DyAl2 (Fd-3m): calculated and measured properties

Net moment: expt.: 3.21 μB (saturation moment per atom, C15); 3.32 μB/atom (give or take 0.1, extrapolated to infinite field, at 2 K, by magnetometry, on a polycrystal); 3.043 μB (saturation moment per atom, powder, 4.2 K, vibrating-sample magnetometry) | calculated: WC 1.627 μB/atom; r2SCAN 1.639 μB/atom; PBEsol 1.618 μB/atom; RPBE 1.711 μB/atom
Density: expt.: 5.965 g/cm³ (X-ray density) | calculated: PBEsol 6.08 g/cm³; r2SCAN 5.99 g/cm³
Lattice constant a: expt.: 7.83 Å | calculated: PBE 7.851 Å; PBEsol 7.791 Å